ZnHgTe2 (P-4m2); Stillinger-Weber (force field); shear modulus (VRH average) 16.64 GPa; Young's modulus (Voigt–Reuss–Hill average) 44.67 GPa; ΔE_mix vs. F-43m HgTe and F-43m ZnTe 8.040 meV/atom; Voigt-Reuss-Hill Poisson ratio ν_VRH 0.342; polycrystalline longitudinal sound velocity 3.147 km s⁻¹; transverse wave speed cT in a polycrystalline solid 1.542 km s⁻¹
Hg4Cd2S3Te3 (P3m1); PBEsol (remark: doubtful); shear modulus (VRH average) 13.13 GPa; Young's modulus (Voigt–Reuss–Hill average) 36.13 GPa; elastic modulus C11 68.72 GPa; elastic modulus C12 40.83 GPa; elastic modulus C13 34.36 GPa; elastic modulus C33 79.79 GPa
ordered AlP0.5Sb0.5 (Cm); MACE-MPA-0 (machine-learned potential); shear modulus (VRH average) 33.11 GPa; Young's modulus (Voigt–Reuss–Hill average) 85.87 GPa
VMnP2 (Pmn21); MACE-MPA-0 (machine-learned potential); shear modulus (VRH average) 85.83 GPa; Young's modulus (Voigt–Reuss–Hill average) 203.3 GPa; Voigt-Reuss-Hill Poisson ratio ν_VRH 0.184; polycrystalline longitudinal sound velocity 6.348 km s⁻¹; transverse wave speed cT in a polycrystalline solid 3.950 km s⁻¹; θD from elastic constants 556.0 K
zirconium silicate (Cmmm); SevenNet-l3i5 (machine-learned potential); shear modulus (VRH average) 120.2 GPa; Young's modulus (Voigt–Reuss–Hill average) 310.2 GPa [measured: ZrSiO4 (zircon, I41/amd): shear modulus 98.5 GPa (293 K, resonant ultrasound spectroscopy), Young's modulus 207 GPa (ceramic, 5-15% porosity)]
In4Al4As3PBi4 (Imm2); PET-OMat-S (machine-learned potential); shear modulus (VRH average) 20.22 GPa; Young's modulus (Voigt–Reuss–Hill average) 52.57 GPa; max. Γ phonon freq. (computed cell) 326.4 cm^-1; ΔE_mix vs. Pmm2 InAlAsBi and Pmm2 InAlPBi 1.057 meV/atom
FeCo4 (C2/m); EAM (force field); shear modulus (VRH average) 52.43 GPa; Young's modulus (Voigt–Reuss–Hill average) 142.3 GPa; Voigt-Reuss-Hill Poisson ratio ν_VRH 0.357; polycrystalline longitudinal sound velocity 5.222 km s⁻¹; transverse wave speed cT in a polycrystalline solid 2.463 km s⁻¹; θD from elastic constants 368.8 K
Zn4Cd8Se3S5Te4 (P1); PET-MAD-S 1.6 (machine-learned potential); shear modulus (VRH average) 17.61 GPa; Young's modulus (Voigt–Reuss–Hill average) 47.39 GPa; max. Γ phonon freq. (computed cell) 291.8 cm^-1; ΔE_mix vs. Cm Cd2ZnSe2Te and Cm Cd2ZnS2Te -0.156 meV/atom
Au2Rb2I3Cl3 (P1); PET-OMat-S+D3(BJ) (machine-learned potential); shear modulus (VRH average) 3.28 GPa; Young's modulus (Voigt–Reuss–Hill average) 8.91 GPa; max. Γ phonon freq. (computed cell) 319.3 cm^-1; ΔE_mix vs. C2/m RbAuI3 and C2/m RbAuCl3 5.881 meV/atom; Voigt-Reuss-Hill Poisson ratio ν_VRH 0.360; polycrystalline longitudinal sound velocity 1.726 km s⁻¹
VTaTe5Se3 (P1); PET-OMat-S (machine-learned potential); shear modulus (VRH average) 20.96 GPa; Young's modulus (Voigt–Reuss–Hill average) 53.10 GPa; max. Γ phonon freq. (computed cell) 259.8 cm^-1; ΔE_mix vs. P422 TaVTe8 and P422 TaVSe8 -11.97 meV/atom
Na2CuTiS4 (P-6m2); PET-OMat-S (machine-learned potential); shear modulus (VRH average) 13.76 GPa; Young's modulus (Voigt–Reuss–Hill average) 37.09 GPa; elastic modulus C11 78.22 GPa; elastic modulus C12 59.19 GPa; elastic modulus C13 16.76 GPa; elastic modulus C33 51.02 GPa
AlGa3P3Sb (Pmm2); GFN1-xTB (tight binding); shear modulus (VRH average) 34.10 GPa; Young's modulus (Voigt–Reuss–Hill average) 87.42 GPa; max. Γ phonon freq. (computed cell) 367.9 cm^-1
ordered NiGe0.5Si0.5 (Pmn21); SevenNet-l3i5 (machine-learned potential); shear modulus (VRH average) 45.74 GPa; Young's modulus (Voigt–Reuss–Hill average) 125.2 GPa
K2SeS2 (Cmc21); PET-MAD-S 1.6 (machine-learned potential); shear modulus (VRH average) 11.73 GPa; Young's modulus (Voigt–Reuss–Hill average) 29.22 GPa; max. Γ phonon freq. (computed cell) 371.6 cm^-1; ΔE_mix vs. Cmc21 K2S3 and Cmc21 K2Se3 -0.356 meV/atom; Voigt-Reuss-Hill Poisson ratio ν_VRH 0.246; polycrystalline longitudinal sound velocity 3.648 km s⁻¹
PtSnS4 (C2/m); PET-MAD-S 1.6+D3(BJ) (machine-learned potential); shear modulus (VRH average) 27.93 GPa; Young's modulus (Voigt–Reuss–Hill average) 69.43 GPa
ordered In0.5Ga0.5N (P-4m2); GFN1-xTB (tight binding); shear modulus (VRH average) 39.79 GPa; Young's modulus (Voigt–Reuss–Hill average) 103.7 GPa; ΔE_mix vs. F-43m InN and F-43m GaN -63.43 meV/atom; Voigt-Reuss-Hill Poisson ratio ν_VRH 0.302; polycrystalline longitudinal sound velocity 4.860 km s⁻¹; transverse wave speed cT in a polycrystalline solid 2.586 km s⁻¹